DFT results

Compound & Space group & System & expt. & Functional & Remark & Result \\
\hline
rhombohedral Cd3Hg2S5 & R3m, #160 & Bi-on-S substitution (Bi_S) (site 1 of 5), 5% Bi-doped & - & r²SCAN+rVV10 & doubtful: the moment doesn't fit the electron count, so bands are partly filled on this k-mesh & total spin magnetic moment of the cell 0.778 Bohr magnetons; highest spin moment of any atom 0.162 Bohr magnetons \\
trigonal In2PSb & P3m1, #156 & - & - & PET-OMAD-S+D3(BJ) (machine-learned potential) & - & c44 15.50 GPa; ν_VRH 0.337; longitudinal sound velocity vl (polycrystalline) 3.817 km/s; transverse acoustic velocity vT in polycrystalline form 1.891 km/s; Debye characteristic temperature from elastic data 206.3 K \\
trigonal CoNiPt & P3m1, #156 & neutral Co-on-Ni antisite (Co_Ni), 27 atoms per supercell & - & PBE & - & electronic density of states near the Fermi level (within about 0.4 eV) 1.171 states/eV per atom; spin polarization around the Fermi energy -66.23 %; total spin magnetic moment of the cell 26.02 Bohr magnetons; highest spin moment of any atom 1.935 Bohr magnetons \\
trigonal MgO2Zn & P3m1, #156 & - & MgO2Zn (alloy, P63mc): band gap 4.5 eV (film) & PBE & - & calculated largest Eg near the Fermi energy 1.574 eV; calculated energy gap between occupied and unoccupied states 1.574 eV \\